Calculated properties

Task: estimate the r2SCAN+D4 result for AlGa<sub>4</sub>InP<sub>6</sub> in R3, No. 146.
Answer: volume 20.9 Å³ per atom

Q: What does PET-OMat-S+D3(BJ) (machine-learned potential) give for Bi2Te3 in R-3m (+2% biaxial strain in the (0001) plane)?
A: The volume is 34.4 Å³ per atom.
In the lab, unstrained Bi2Te3 (R-3m) shows a volume of 33.87 Å³/atom (diffraction).